willemite-II Si<sub>3</sub>N<sub>4</sub> [I-43d]
functional: PET-OMat-S+D3(BJ) (machine-learned potential)
average volume per atom: 9.6 Å³/atom
measured: Si3N4 (P63/m): volume 10.40 Å³/atom (295 K, diffraction)

wurtzite InN, uniaxial strain ∥ [0001]: -1.5%
functional: DFT (PBE)
remark: doubtful: the gap is so narrow that the bands may be crossed or inverted
computed min. direct gap: 0.035 eV
measured: unstrained InN (P63mc): band gap 0.7 eV (300 K, direct)

NiPdGeSi [Pm]
functional: DFT-LDA
remark: doubtful: it includes the strain energy of another functional's geometry
E<sub>form</sub>: -0.50 eV atom⁻¹

silver hafnium antimonide AgHf<sub>2</sub>Sb<sub>3</sub> [P-4m2]
functional: DFT (PBE)
E<sub>form</sub>: -0.33 eV atom⁻¹